Calculated properties

Calculations on Zr substituting for Hf in HfCoAl2 (space group P4/mmm) (1 in 8) with DFT-HSE06 yield a density of states within about 0.4 eV of the Fermi level of 0.396 states/eV per atom and a largest spin moment on one atom of 1.407 μB.

With DFT-HSE06, we obtain for the (11-20) surface of Al1 O1 Zr6 (space group No. 148) (4.2-Å-thick slab) a computed band gap of 0.00 eV.

With DFT-PBEsol, we obtain for Mo6 Nb2 Ti1 (space group No. 162) a formation energy of -0.10 eV per atom.

With MVS, we obtain for ScAl2 (space group Cmmm) a density of states within about 0.4 eV of the Fermi level of 0.346 states/eV per atom.

With DFT-PBEsol, we obtain for Ni(Ga)[0] (4-fold site) in Ga3 Ni4 Si1 Y2 (space group No. 115) (supercell of 30 atoms) a density of states within about 0.4 eV of the Fermi level of 0.671 states/eV per atom.

With LAK, we obtain for Cs1 Hg2 Te4 Tl1 (space group No. 23) an onset of strong absorption (10 per μm) of 1.659 eV, a reflectance at 589 nm of 30.27 %, a refractive index at 589 nm of 3.111, an extinction coefficient at 589 nm of 0.972, a refractive index at 193 nm of 1.320 and an extinction coefficient at 193 nm of 1.523.

Experiment gives TiCo2Sn (Fm-3m) an ordered moment of 1.03 μB (for Co, Moment per Co). Calculations on full-Heusler TiCo2Sn with DFT-PBEsol yield a density of states within about 0.2 eV of the Fermi level of 0.427 states/eV per atom, a mean Fermi velocity of 2.666 10⁵ m/s, a spin polarisation near the Fermi level of 27.94 % and a largest spin moment on one atom of 1.011 μB.

Calculations on a neutral Mg vacancy (next to 6 Ag and 8 Mg) in Mg4Ag3 (space group R-3) (28-atom cell) with DFT-r2SCAN yield a largest shift of a host atom of 0.180 Å.

Calculations on Ta(Nb)[0] (site 4 of 5) in As2 Nb5 P4 Ta1 (space group No. 8) (supercell of 36 atoms) with DFT-r2SCAN yield a mean outward shift of the defect site's first shell of neighbours of -0.004 Å and a largest shift of a host atom of 0.006 Å.

Calculations on N(i)[0] in B1 Hf4 N3 (space group No. 221) (32-atom supercell, referenced to the pure elements) with PET-MAD-S 1.6 (machine-learned potential) yield a formation energy of 1.29 eV.

With PET-OMat-S+D3(BJ) (machine-learned potential), we obtain for Ba4 Bi4 Ge1 Sn1 (space group No. 8) a formation energy of -0.67 eV per atom.

Calculations on Cd(Mg) (14-fold site) in Ag4 Al1 Mg3 (space group No. 139) (1 of 15 replaced) with DFT-HSE06 yield a substitution energy of 0.26 eV.

With r²SCAN+D3(BJ), we obtain for Mo8 Nb1 (space group No. 139) a density of states within about 0.4 eV of the Fermi level of 0.535 states/eV per atom.

Calculations on S4 Se1 Sr5 (space group No. 12) with r²SCAN+D3(BJ)-ATM yield a volume of 27.8 Å³ per atom.

With DFT-PBEsol, we obtain for the (110) surface of Ni7Cu3 (space group C2/m) (10.1 Å film) a surface energy of 2.57 J/m².

Calculations on LaGa (space group Cmcm) with DFT-r2SCAN yield a computed band gap of 0.00 eV.